As2Se3, two-dimensional crystal, in the Sb2Se3 lattice; PBE; average nearest-neighbor distance ⟨d_NN⟩: 2.516 Å; geometric thickness (center to center of the outermost atoms): 5.083 Å; avg. 1NN shell distance (As site): 2.729 Å
Li8GeO6 (P63cm), +1% uniaxial strain along [1-100], other dimensions held; PBEsol; m_e*: 0.61 m_0
CsCl-type PbTe; r2SCAN+rVV10; volume per atom: 30.9 A^3/atom; vs measured: PbTe (Fm-3m): volume = 33.36 Å³/atom (120 K, diffraction)
cubic NdCd (Pm-3m), +2% (110) biaxial strain, out-of-plane dimension fixed; PBEsol; average nearest-neighbor distance ⟨d_NN⟩: 3.317 Å; shortest Cd–neighbor distance in the first coordination shell: 3.317 Å; d_max from Cd to its first coordination shell: 3.361 Å
monoclinic BiAsN2F2 (C2/c), under +1.5% shear between [001] and [010]; PBE+D3(BJ); average nearest-neighbor distance ⟨d_NN⟩: 1.833 Å; shortest As–neighbor distance in the first coordination shell: 1.730 Å; d_max from As to its first coordination shell: 1.802 Å
trigonal Co2Au3In3 (P3m1); LDA; volume per atom: 18.9 A^3/atom
tetragonal TiTaAl2 (P4/mmm); PET-OMat-S (machine-learned potential); volume per atom: 16.5 A^3/atom
hexagonal InGaS2 (P-6m2); PBE+D3(BJ); ΔE_f: -0.63 eV/atom